First-principles data

With LDA, we obtain for a neutral nitrogen-site vacancy in ScTiSnN (space group P6₃mc) (periodic cell with 32 atoms) a density of states within about 0.4 eV of the Fermi level of 0.564 states/eV per atom.

With r²SCAN+rVV10, we obtain for NiCu₂Zn₃ (space group P3̄m1) a density of states within about 0.4 eV of the Fermi level of 0.349 states/eV per atom.

With PBEsol+D3(BJ), we obtain for the (11-20) surface of Al2PAs (space group P-6m2) (5.5 Å film) (remark: doubtful) a work function of 5.4 eV.

Calculations on a neutral silicon-site vacancy (site 5 of 7) in GeSi₁₃ (space group Imm2) (70-atom simulation cell, Ge-rich chemical potentials) with r²SCAN+rVV10 yield a defect formation energy of 3.7 eV.

With PBEsol, we obtain for a neutral oxygen-site vacancy in SrLa₂RuO₆ (space group R3̄) (30-atom supercell, referenced to the pure elements) a defect formation energy of 4.5 eV.

With PBEsol, we obtain for GdPt₂Ge₂ (space group P4/nmm) a lattice constant a of 4.265 Å and a lattice constant c of 10.05 Å.

With PBEsol, we obtain for CuInS2 (space group Pna21) an energy of formation of -0.5 eV/atom. In experiments on CuInS2 (I-42d), the formation enthalpy is -222 kJ/mol, or -0.574 eV per atom (give or take 0.034, from 902 to 1,110 K, by Knudsen-cell mass spectrometry).

Calculations on BaPtZnIn(112̄0) (space group R3m) (9.0-Å-thick slab) with r²SCAN+SOC (remark: doubtful) yield a density of states within about 0.2 eV of the Fermi level of 0.596 states/eV per atom.

With PBEsol, we obtain for WMo₄Si₃ (space group I4/mcm) an energy of formation of -0.4 eV/atom.

With AM05, we obtain for TiTa₅Pt₂ (space group P4̄m2) a volume of 17 Å³/atom.

With HSE06, we obtain for a (11-20) film of Y2PtTe (about 12 Å thick (on the ordered crystal's own axes), with Ir for the outermost Pt) a calculated band gap of 0.0 eV.

Calculations on Ba₄SnPbBi₅ (space group Pm) with WC (remark: doubtful: it includes the strain energy of another functional's geometry) yield an energy of mixing from Ba4Sn2Bi5 and Ba4Pb2Bi5 in the P2/m structure of 1.009 meV/atom.

With r²SCAN+D3(BJ)-ATM, we obtain for fluorine replacing oxygen (site 2 of 3) in GeS₂O₈ (space group C2/m) (on 1 of 24 sublattice sites) (remark: doubtful: it includes the strain energy of another functional's geometry) a substitution energy of 0.7 eV.

With LAK, we obtain for Bi substituting for Pb in PbZnSe2 (space group P63mc) (1 in 8) (remark: doubtful: it includes the strain energy of another functional's geometry) a substitution energy of 1.6 eV.

With rSCAN, we obtain for LaPd₂Al₃ (space group P6/mmm) a density of states within about 0.4 eV of the Fermi level of 0.457 states/eV per atom.

With HSE06, we obtain for orthorhombic GdF₃(010) (10.4-Å-thick slab) a calculated band gap of 9.0 eV. As measured, GdF3 (Pnma) has a band gap of 11.0 eV (film).

Calculations on Rb₃K₂CuP₂ (space group R3̄m) with HSE06 yield an elastic constant C44 of 5.06 GPa, a Poisson's ratio (Hill average) of 0.299, a longitudinal speed of sound in a polycrystal of 3.235 km/s, a transverse speed of sound in a polycrystal of 1.733 km/s and an elastic Debye temperature of 182.8 K.

Calculations on a neutral molybdenum-on-tantalum antisite defect (next to 6 Se) in TaMoSe₃Te (space group Pmm2) (periodic cell with 24 atoms) with rVV10 (remark: doubtful: the cell's symmetry or starting geometry may have kept it from a lower structure) yield a density of states within about 0.4 eV of the Fermi level of 0.589 states/eV per atom.

With DD-r²SCANH, we obtain for molybdenum replacing platinum in PtS (space group P4₂/mmc) (on 1 of 16 sublattice sites) (remark: doubtful: the moment doesn't fit the electron count, so bands are partly filled on this k-mesh) a calculated widest gap near the Fermi level of 0.338 eV, a calculated gap between filled and empty levels of 0.000 eV, a net spin moment of the cell of 1 μB and a largest spin moment on one atom of 0.513 μB. As measured, undoped PtS (P42/mmc) has an optical gap of 0.8 eV (300 K, direct).

With PBEsol+DMFT, we obtain for Hf4ZrTi3O4 (space group Cm) a largest lasting moment of a d shell in the paramagnet of 0.098 μB, a largest instantaneous moment of a d shell of 1.547 μB and a mass enhancement of the quasiparticles of 1.116.

Calculations on Nb₅S₂ (space group P1̄) with HISS yield a density of states within about 0.4 eV of the Fermi level of 0.510 states/eV per atom.

With PBEsol, we obtain for Zr₂AgZn₆ (space group P6/mmm) a density of states within about 0.4 eV of the Fermi level of 0.493 states/eV per atom.

With PBEsol, we obtain for the (100) surface of BaFeCoP2 (space group I-4m2) (5.6 Å film) a surface energy of 1.7 J/m2.

Calculations on InGa₂PAs₂ (space group Cm) with LDA yield a calculated gap between filled and empty levels of 0.130 eV.

Calculations on vanadium replacing silicon in Ta₂Si (space group I4/mcm) (on 1 of 8 sublattice sites) with r2SCAN yield a substitution energy of 2.2 eV.

Calculations on the (0001) surface of Co2PtNi3 (space group R-3m) (12.4 Å film) with PBEsol yield a net moment of 1.0 μB/atom.

With HSE06, we obtain for YIr₂P₂(100) (space group P4/nmm) (6.1-Å-thick slab) a calculated band gap of 0.0 eV.

With PET-OMAD-S (machine-learned potential), we obtain for BeCu2Cl4 (space group I-42m) a bulk modulus of 34 GPa.

Calculations on a neutral carbon-site vacancy (next to 1 Nb and 5 Ta) in TiTa₃NbC₅ (space group Cm) (30-atom supercell, referenced to the pure elements) with PBEsol yield a defect formation energy of 0.4 eV.

Calculations on Y₃FeAl₃Sn₂(101̄0) (space group P6̄2m) (6.2-Å-thick slab) with r2SCAN yield a surface energy of 1.2 J/m2.

Calculations on B20 NiSi(001) (6.7-Å-thick slab) with optPBE-vdW yield a work function of 4.8 eV. In the lab, NiSi (Pnma) shows a work function of 4.84 eV (approximate value).

Calculations on CaPd₂PAs (space group I4mm) with rMS-RPBEl (remark: doubtful: it includes the strain energy of another functional's geometry) yield an energy of formation of -0.8 eV/atom.